Simulation summary

With DFT (r2SCAN), we obtain for a (010)-oriented surface of BaMgAl2Si in #44 (9.2 Å thin film) a calculated E_gap of 0.00 eV.
Calculations on a two-dimensional structure of TiS3 (titanium trisulfide) in #63 (1-layer) with r2SCAN+D3(BJ) yield a calculated E_gap of 0.53 eV. In experiments on bulk TiS3 (P21/m), the band gap is 1.3 eV.
With DFT (r2SCAN), we obtain for the (11-20) surface of Zr4SnC2Sb in P-6m2 (6.7 Å film) a calculated E_gap of 0.00 eV.
Calculations on a (110)-oriented surface of Ti5WCo4 in #123 (4.3 Å thin film) with HISS yield a calculated E_gap of 0.00 eV.
With hybrid DFT (HSE06), we obtain for a (101)-oriented surface of gamma-CuTi-type TiAg (10.8 Å thin film) a calculated E_gap of 0.00 eV.
Calculations on a (100)-oriented surface of MnFe7 in #139 (5.9 Å thin film) with hybrid DFT (HSE06) yield a calculated E_gap of 0.00 eV.
Calculations on the (100) surface of Pu in Fddd (9.6 Å film) with DFT-PBEsol yield a calculated E_gap of 0.00 eV. Experiment gives bulk Pu (γ, orthorhombic, Fddd) a band gap of 0 eV (metallic, no gap).
Calculations on Tl4ZrSe4 in #12 with r2SCAN+rVV10 yield a calculated E_gap of 1.08 eV.
With hybrid DFT (HSE06), we obtain for a (10-10)-oriented surface of NiAgCu4 in #164 (9.0 Å thin film) a calculated E_gap of 0.00 eV.
With hybrid DFT (HSE06), we obtain for the (110) surface of RhInBi in F-43m (6.8 Å film) a calculated E_gap of 0.00 eV.
With DFT (LDA), we obtain for a (101)-oriented surface of TiNi3Zn2 in #123 (10.5 Å thin film) a calculated E_gap of 0.00 eV.
With hybrid DFT (HSE06), we obtain for a (100)-oriented surface of Ta4Ga2N in #55 (7.2 Å thin film) a calculated E_gap of 0.00 eV.
Calculations on Au12InSi in #148 with HSEsol yield a calculated E_gap of 0.00 eV.
Calculations on ordered GaP0.5As0.5 in #26 with hybrid DFT (HSE06) yield a calculated E_gap of 1.80 eV. Experimentally, GaP0.5As0.5 (alloy, F-43m) has a band gap of 2.0 eV (300 K).
Calculations on Ba4PbTe5 in #139 with DFT (r2SCAN) yield a calculated E_gap of 1.69 eV.
With HISS, we obtain for ZnPb3Se4 in Pm-3m a calculated E_gap of 0.00 eV.
Calculations on the (100) surface of Co3Ni in Pmmn (6.0 Å film) with HSE12s yield a calculated E_gap of 0.00 eV.
Calculations on a (001)-oriented surface of Ba2Si (dibarium silicide) in #62 (19.9 Å thin film) with HSE12s yield a calculated E_gap of 0.19 eV.
Calculations on Ta8V in #139 with optB88-vdW yield a calculated E_gap of 0.00 eV.
With r2SCAN0, we obtain for Ni2SnO4 in #227 a calculated E_gap of 3.28 eV.
Calculations on the (001) surface of Pd6Au5Ag in P2/m (13.7 Å film) with hybrid DFT (HSE06) yield a calculated E_gap of 0.00 eV.
Calculations on a two-dimensional structure of ZrPt4S5Se5 in #8 (1-layer) with HSE06+D3(BJ) yield a calculated E_gap of 1.63 eV.
Calculations on a (100)-oriented surface of BaMnRhP2 in #119 (5.9 Å thin film) with hybrid DFT (HSE06) yield a calculated E_gap of 0.00 eV.
Calculations on a two-dimensional structure of AuNbS3 in #11 (1-layer) with PBEsol+DMFT yield a calculated E_gap of 0.30 eV.